First-principles data

Crystal & Space group & System & Theory & Result & measured \\
\hline
RbCaF3 & Pm-3m & - & r²SCAN & average volume per atom 18 A^3/atom & volume 17.56 Å³/atom (diffraction) \\
trigonal GeSb2O6 & P312, No. 149 & - & r2SCAN+D4 & enthalpy of formation -1.6 eV per atom & - \\
HfRhSn & F-43m & - & r²SCAN & magnetic moment per atom 0.0 μB per atom & - \\
KAs & P212121 & - & GGA-PBE & magnetic moment per atom 0.0 μB per atom & - \\
Ca2BeN2 & I4/mmm & start: r²SCAN & GW (G0W0@r2SCAN) & calculated E_gap 2.4 eV & - \\
RbTiCl3 & P63/mmc & - & r²SCAN & enthalpy of formation -2.0 eV per atom & RbTiCl3 (phase not stated): formation enthalpy -246.6 kcal/mol \\
tetragonal BaCrCl4 & I4/mcm, No. 140 & - & r2SCAN+U & average volume per atom 29 A^3/atom & - \\
orthorhombic InAl4P5 & Pna21, No. 33 & - & DD-RSH-CAM with spin-orbit coupling & calculated Eg^dir − Eg (DD-RSH-CAM) 0.02 eV & - \\
orthorhombic Mn(BF4)F & Cmc21, No. 36 & - & r2SCAN+U & density 2.57 g/cm3 & - \\
orthorhombic Ti2Co2Pt & Cmcm, No. 63 & - & r²SCAN & average volume per atom 14 A^3/atom & - \\
BiAuBr6 & P42/m & - & HSE & calculated E_gap 1.8 eV & - \\
tetragonal MnCl2 & I-42d, No. 122 & - & PBE+U & maximum local magnetic moment 4.36 μB; magnetic polarization J 0.00 T; ferromagnetic stabilization energy relative to the lowest competing magnetic order -33 meV per magnetic atom & - \\
orthorhombic NiMo2O6 & Pbcn, No. 60 & - & r2SCAN+U & density 5.86 g/cm3; ΔE vs. competing phases 27 meV per atom & - \\
tetragonal MgXeF4 & P4/mmm, No. 123 & - & GGA-PBE & enthalpy of formation -1.8 eV per atom & - \\
cubic Sr6Bi2AsN & Fm-3m, No. 225 & - & r2SCAN+rVV10 & calculated direct gap Eg^dir 0.59 eV & - \\
CaGeN2 & R-3m & - & r²SCAN & average volume per atom 11 A^3/atom & - \\
tetragonal Fe2CoGa & P4/mmm, No. 123 & - & r²SCAN & density 8.30 g/cm3; cohesive energy of the solid 4.36 eV per atom; density of states at the Fermi level 0.433 per eV per atom & - \\
FeCrO2(OH)2 & P21/c & - & r²SCAN & magnetic moment per atom 0.0 μB per atom & - \\
double perovskite Ca2MgOsO6 & - & - & r²SCAN & enthalpy of formation -2.5 eV per atom & - \\
monoclinic Li2AgBiO4 & P2/m, No. 10 & - & r²SCAN & density 6.22 g/cm3; cohesive energy of the solid 3.69 eV per atom & - \\
orthorhombic Ta4Os2Ge3 & Amm2, No. 38 & - & r²SCAN & enthalpy of formation -0.2 eV per atom & - \\
monoclinic PaN2 & C2/m, No. 12 & - & r²SCAN & magnetic moment per atom 0.0 μB per atom & - \\
monoclinic Sr6Lu17AgO32 & Pm, No. 6 & - & HSE & magnetic moment per atom 0.0 μB per atom & - \\
Na2Ni5Co2O14 & P-3 & - & r2SCAN+rVV10 & average volume per atom 10 A^3/atom & - \\